DFT results

Task: estimate the HSE06 result for tetragonal Lu<sub>3</sub>O<sub>4</sub>Cl (P4/mmm, tetragonal).
Answer: formation energy -3.28 eV atom⁻¹

Q: What does DD-r2SCANH give for NaLi3CrO5 (P-1)?
A: The lowest direct band-to-band transition energy minus band gap in DD-r2SCANH is 0.03 eV.

Task: estimate the PBE linear response result for Ca2MnNiSi2 (P4/nmm) (transition: Néel).
Answer: Weiss temperature from linear-response exchange parameters -563 K

Task: estimate the r2SCAN+U result for tetragonal Rb<sub>2</sub>LiFeF<sub>6</sub> (P4/mmm, tetragonal).
Answer: atomic volume 14.2 Å3/atom
In the lab, Rb2LiFeF6 (R-3m) shows a volume of 14.37 Å³/atom (diffraction).